First-principles data

r²SCAN gives Mg<sub>3</sub>ZnGa<sub>12</sub> (space group #123) an electrons per atom (filled shells, Zn 3d) of 10, a band centre from the Fermi level (filled shells, Zn 3d) of -7.79 eV, an electrons per atom (filled shells, Ga 4s) of 1.3, a band centre from the Fermi level (filled shells, Ga 4s) of -5.63 eV, an electrons per atom (filled shells, Ga 4p) of 2.2 and a band centre from the Fermi level (filled shells, Ga 4p) of -4.07 eV.
r²SCAN gives SrCuMg(PO<sub>4</sub>)<sub>2</sub> (space group #2) a bulk modulus of 96 GPa.
r²SCAN gives Sc<sub>2</sub>Mg<sub>3</sub>Co<sub>2</sub> (space group #65) a field gradient Vzz (Sc) of 2.54 ×10²¹ V/m², a field gradient's asymmetry (Sc) of 0.47, a quadrupole coupling size (Sc) of 13.5 MHz, a highest NQR line (Sc) of 2.83 MHz, a field gradient Vzz (Co) of -3.59 ×10²¹ V/m² and a field gradient's asymmetry (Co) of 0.41.
r2SCAN+U predicts that ZnPaMo2O8 (space group I-4) has a net spin moment (with spin-orbit coupling) of 2.99 μB per formula unit.
r²SCAN gives Ca<sub>2</sub>Pd<sub>4</sub>Ge<sub>3</sub>Sb (space group #115) a computed band gap of 0.00 eV.
r2SCAN+U predicts that FeHfF<sub>6</sub> (space group #2) has a magnetic moment of 0.00 μB/atom.
r2SCAN+U gives rhombohedral iron(III) fluoride a bulk modulus of 25 GPa. Experiment gives it a bulk modulus of 12 GPa (powder, high-pressure energy-dispersive X-ray diffraction).
r²SCAN gives CaRhP (space group #109) a formation energy of -1.12 eV/atom.
HSE gives C<sub>8</sub>H<sub>8</sub>Br<sub>2</sub>F<sub>2</sub> (space group #14) a computed least direct gap of 6.15 eV and a computed band gap with spin-orbit coupling of 6.13 eV.
r²SCAN predicts that CoRh<sub>2</sub>Se<sub>6</sub> (space group #12) has an elastic constant (C46) of -11.2 GPa.
r²SCAN predicts that Y<sub>2</sub>Ir<sub>3</sub>Ge (space group #166) has a formation energy of -0.89 eV/atom.
r2SCAN+rVV10 gives Tl<sub>2</sub>MgSnCl<sub>6</sub> (space group #14) a computed band gap of 3.45 eV.
r²SCAN predicts that Ca<sub>3</sub>Ag<sub>3</sub>Au (space group #148) has a resistivity times mean free path along worst axis of 22.6 ×10⁻¹⁶ Ω m².
r²SCAN gives RbCrGeS<sub>3</sub> (space group #11) an electron density of states mass of 1.0 m_e, an effective density of conduction states at 300 K of 2.6e+19 per cm³, a distance to the next conduction band of its spin of 0.02 eV, a distance to the conduction bottom of the other spin of 0.44 eV, a hole mass of 1.0 m_e and a hole density of states mass of 1.9 m_e.
r²SCAN predicts that Ba<sub>3</sub>Pt<sub>8</sub>Zn (space group #160) has a mean Bader charge (Ba) of 1.26 e, a mean Bader charge (Pt) of -0.52 e and a mean Bader charge (Zn) of 0.40 e.
r²SCAN gives Sr<sub>3</sub>TeO<sub>4</sub>Br<sub>2</sub> (space group #38) an energy above hull of 0.0 meV/atom, a cohesive energy of 4.62 eV/atom, a density of 4.75 g/cm³ and a formation energy with spin-orbit coupling of -2.445 eV/atom.